compound, space group, case, functional, remark, result, experiment
C6H12S2, "P-1, no. 2", -, r2SCAN+D3(BJ), -, formation energy -0.16 eV/atom, -
SrMoFeP2, I-4m2, -, DFT-HSE06, -, volume 18.8 Å³/atom, -
InAl5N6, "P3m1, no. 156", biaxially strained by -1% in the (0001) plane, GLLB-SC, doubtful: the differences between the cells may be largely numerical noise or rounding, hole mass (harmonic mean over directions) 0.788 m_e, -
CClN, "Pmmn, no. 59", at 3 GPa, HSE06+D3, without LO-TO splitting, highest zone-center phonon 2364 cm-1, "CClN (Pmmn) at ambient pressure: highest zone-centre phonon = 2210 cm⁻¹ (polycrystal, 78 K, Raman)"
CeCoGeH, "P4/nmm, no. 129", biaxially strained by -2.4% in the (110) plane, CHGNet 0.3.0 (machine-learned potential), doubtful: it relaxed to a cell whose proportions differ from the given one's by over 8%, volume 14.2 Å³/atom, unstrained CeCoGeH (P4/nmm): volume = 15.78 Å³/atom (diffraction)
V3As2, "P4/m, no. 83", biaxially strained by -3% in the (110) plane, DFT-PBEsol, -, "density of states within about 0.4 eV of the Fermi level 0.815 states/eV per atom; spin polarisation near the Fermi level 7.58 %; largest spin moment on one atom 0.754 μB; mean in-plane stress, positive in tension -9.567 GPa", -
HgCd3Te4, R3m, -, DFT-r2SCAN, -, calculated band gap 0.52 eV, "Cd0.75Hg0.25Te (alloy, F-43m): optical gap = 1.15 eV (film, electrodeposited as x = 0.72, annealed at 300 C with Hg loss, optical absorption)"
TeO2, "C2/c, no. 15", -, revTPSS, doubtful: it includes the strain energy of another functional's geometry, formation energy -1.04 eV/atom, TeO2 (P43212): formation enthalpy = -322.7 kJ/mol (298.15 K)
Ta6GeSb, "Pm-3, no. 200", -, OFR2, -, volume 17.5 Å³/atom, -
Rb2IrCl2Br4, "I4/mmm, no. 139", -, DFT-r2SCAN, -, volume 30.3 Å³/atom, -
Co3Zn2Ga, P-3m1, -, DFT-r2SCAN, -, formation energy -0.02 eV/atom, -
ordered Ge0.75Si0.25, "P2_1/m, no. 11", biaxially strained by +1% in the (001) plane, DFT (LDA), -, volume 21.5 Å³/atom, -
W2N, "P-31m, no. 162", -, DFT-PBEsol, -, density of states within about 0.2 eV of the Fermi level 0.536 states/eV per atom; shear modulus (Hill average) 139.9 GPa; Young's modulus (Hill average) 371.5 GPa; elastic constant C11 525.8 GPa; elastic constant C12 214.4 GPa; elastic constant C13 323.0 GPa, "W2N (fcc, Fm-3m): Young's modulus = 388 GPa (N-deficient film, residual compressive stress 1.78 GPa)"
MnPt2Al, "Cmmm, no. 65", -, WC, not the ground state, magnetic moment 1.01 μB/atom, -
SrY4S5, R-3m, -, DFT-PBEsol, doubtful, density of states within about 0.2 eV of the Fermi level 0.348 states/eV per atom, -
ordered YSc0.5Al0.5N2, "C2/m, no. 12", +1% uniaxial strain parallel to [010], DFT (LDA), -, volume 11.8 Å³/atom, -